First-principles data

Within hybrid DFT (HSE06), GaN ((10-10) plane strained biaxially by +2%) is found to have a theoretical direct band gap of 2.829 eV. Measurements on unstrained GaN (P63mc) find a band gap of 3.5 eV (bulk). AgGa3As2Se2 (P-4m2) (on the lattice of AgAl3As2Se2) was studied in hybrid DFT (HSE06), where its theoretical energy gap equals 1.0 eV. Within DFT (PBEsol), Mn2PtSn (F-43m) (remark: not the ground state) is found to have a C12 of 63.25 GPa, a C44 of 90.73 GPa, a maximum local spin moment of 3.309 μB and a VRH Poisson's ratio of 0.280. monoclinic N2S3O (#9) (external pressure of 8 GPa) was studied in rVV10, where its atomic volume equals 14 Å³ per atom. Within DFT (PBEsol), CaInAsO (P63mc) is found to have a formation energy of -1.4 eV per atom. tetragonal Y2NiZn (#123) was studied in MACE-MPA-0 (machine-learned potential) (remark: without LO-TO splitting), where its top zone-centre optical mode equals 138 1/cm. orthorhombic ZnV2O6 (#38) was studied in DFT (PBEsol) (remark: doubtful), where its mh* (harmonic average over directions) equals 1.650 m_e. Within DFT (r2SCAN), trigonal ordered Sn0.25Ge0.125Si0.625 (#156) ((0001) plane strained biaxially by -1.6%) is found to have a strain perpendicular to the (0001) plane of 0.553 %. Within PET-OMat-S (machine-learned potential), tetragonal Ag2MnPbS4 (#121) is found to have a lowest zone-center optical phonon frequency (negative if imaginary) of 31.19 1/cm. Y2S2Se (Immm) (+6.75% shear strain between [010] and [100]) was studied in evGW0@r²SCAN, where its theoretical energy gap equals 3.1 eV. Within PBEsol+DMFT, MnCo4Ga3 (R-3m) is found to have a largest paramagnetic-state d-shell local moment at long times of 3.418 μB and a largest instantaneous d-electron local moment of 3.602 μB. Within DFT (PBEsol), trigonal Al3PAsSb (#156) ((11-20) plane strained biaxially by +0.8%) is found to have an atomic volume of 24 Å³ per atom. Within PET-OMat-S+D3(BJ) (machine-learned potential), monoclinic Li2HgGeS2Se2 (#5) is found to have a lowest zone-center optical phonon frequency (negative if imaginary) of 42.32 1/cm. Within PBEsol+D3, BaSr2Sb2 (P-3m1) is found to have a theoretical direct band gap of 0.977 eV. rhombohedral FeNiO3 (#148) was studied in DFT (PBEsol) (remark: doubtful; without LO-TO splitting), where its top zone-centre optical mode equals 619 1/cm. Within GAM, cubic CuSnBi (#216) (remark: without LO-TO splitting) is found to have a top zone-centre optical mode of 117 1/cm. Within DFT (r2SCAN), tetragonal Ru4Zn2SnGe (#123) (in the Ru4Zn2GaGe lattice) is found to have an average nearest-neighbour interatomic distance of 2.569 Å and an average Sn-site bond length (8 nearest neighbors) of 2.635 Å. rhombohedral Li2Hg2PSb (#160) was studied in HISS+SOC, where its atomic volume equals 21 Å³ per atom. cubic CuZn3Te4 (#215) was studied in hybrid DFT (HSE06), where its N(E) within ~0.4 eV of EF equals 0.399 states/eV per atom. Within DFT (PBEsol), MgCdAs4 (F222) is found to have a bulk modulus K of 43 GPa. Within DFT (PBEsol), rhombohedral InAu2Sb (#166) (remark: without LO-TO splitting) is found to have a top zone-centre optical mode of 125 1/cm. Pt2RhAuZn2 (I4/mmm) was studied in r²SCAN+SOC, where its formation energy equals -0.3 eV per atom. rhombohedral WNb3C3 (#160) was studied in DFT (PBEsol) (remark: doubtful: the average over energy may be far from the value at the Fermi level itself, and can even change the other way), where its N(E) within ~0.2 eV of EF equals 0.376 states/eV per atom. Within DFT-LDA, BeCd3Te4 (Amm2) is found to have an atomic volume of 30 Å³ per atom. Within mBEEF, monoclinic La2InS4Cl (#12) is found to have a mh* (harmonic average over directions) of 0.616 m_e. Within hybrid DFT (HSE06), KRbIn2As2O (Cm) is found to have a lowest zone-center optical phonon frequency (negative if imaginary) of 60.37 1/cm. trigonal HfTa3C2As2 (#156) was studied in MACE-MPA-0 (machine-learned potential), where its lowest zone-center optical phonon frequency (negative if imaginary) equals 61.06 1/cm. rhombohedral In5NAs3Sb (#160) (external pressure of 1 GPa) was studied in hybrid DFT (HSE06), where its N(E) within ~0.2 eV of EF equals 0.071 states/eV per atom. Within DFT (r2SCAN), cubic Ti2MoCu (#225) is found to have a ρ(300 K) of 17 uOhm cm. WB2 (Pmmn) was studied in DFT (r2SCAN), where its atomic volume equals 10 Å³ per atom. Experimentally, WB2 (P6/mmm) has a volume of 8.03 Å³/atom (diffraction). rhombohedral CsBiSTe (#160) was studied in DD-PBE0, where its theoretical direct band gap equals 2.026 eV. WMo2S2Se4 (Cm) (+1.2% uniaxial strain along [010]) was studied in TASK, where its theoretical energy gap equals 1.1 eV.